Calculated properties

DFT (r2SCAN) predicts that SrSi$_{6}$N$_{8}$ (Pmn2$_{1}$, No. 31) has a mean atomic volume of 11.9 Å^3/atom. As measured, SrSi6N8 (Imm2) has a volume of 11.64 Å³/atom (diffraction). r2SCAN, against HSE06's band edges gives an As atom occupying a Se lattice site (As$_{Se}$) in ordered ZnSe$_{0.75}$S$_{0.25}$ (P$\bar{4}$3m, No. 215) a depth of the deepest CTL from the closest band edge of 0.80 eV, an acceptor level above the VBM of 0.80 eV and a peak position of the acceptor luminescence band of 1.48 eV. hybrid DFT (HSE06) predicts that α-TbB$_{3}$O$_{6}$ (remark: 4f levels left out) has a calculated minimum vertical gap between the valence and conduction bands of 7.69 eV. DFT (r2SCAN) gives Gd$_{3}$Sb$_{5}$O$_{12}$ (I$\bar{4}$3m, No. 217) a mean atomic volume of 16.1 Å^3/atom. Experimentally, Gd3Sb5O12 (I-43m) has a volume of 16.80 Å³/atom (diffraction).